First-principles data

ordered In0.75Ga0.25Se [R3m, #160]; r2SCAN+D3(BJ)-ATM; electron effective mass: 0.13 electron masses
AlMo5 [Cmmm, #65]; EAM (force field); volume: 16 Å³ per atom
HfK2O6W [Fm-3m, #225]; TPSSh; calculated band gap: 2.9 eV
Ag2S2SeSiTeZn [P1, #1]; hybrid DFT (HSE06); volume: 24 Å³ per atom
ordered Ga0.8Al0.2P [R3m, #160]; rMS-RPBEl (remark: doubtful: it includes the strain energy of another functional's geometry); formation energy: -0.5 eV per atom
BrClI4 [C2, #5]; rVV10 (remark: doubtful: the cell and its end members may not have kept one structure); energy of mixing from I2Br and I2Cl in the C2 structure: 0.788 meV/atom
Cu2CdHfSe2Te2 [Fmm2], +1% biaxial strain in the (001) plane, other dimensions held; DFT (PBEsol); energy relative to the unstrained cell: 1.997 meV/atom; mean in-plane stress, positive in tension: 1.193 GPa
BiLiRb2 [Cmcm, #63]; DFT (PBEsol); elastic Debye temperature: 124.3 K
ordered Rb0.8K0.2H [R-3m, #166]; PET-OMat-S (machine-learned potential); elastic constant C44: 9.25 GPa; Poisson's ratio (Hill average): 0.187; longitudinal speed of sound in a polycrystal: 3.093 km/s; transverse speed of sound in a polycrystal: 1.920 km/s; elastic Debye temperature: 210.7 K
ordered Cd0.5Zn0.5Se0.25Te0.75 [P3m1, #156]; PET-OMat-S (machine-learned potential); shear modulus (Hill average): 16.48 GPa; Young's modulus (Hill average): 43.32 GPa; elastic constant C11: 58.67 GPa; elastic constant C12: 30.38 GPa; elastic constant C13: 23.59 GPa; elastic constant C33: 78.17 GPa
WNb5 [Cmmm]; PET-OMat-S (machine-learned potential); formation energy: 0.0 eV per atom
Se2Ti [Pbcn, #60]; PET-MAD-S 1.6 (machine-learned potential); volume: 22 Å³ per atom; vs expt.: Se2Ti (P-3m1): volume 21.80 Å³/atom (diffraction)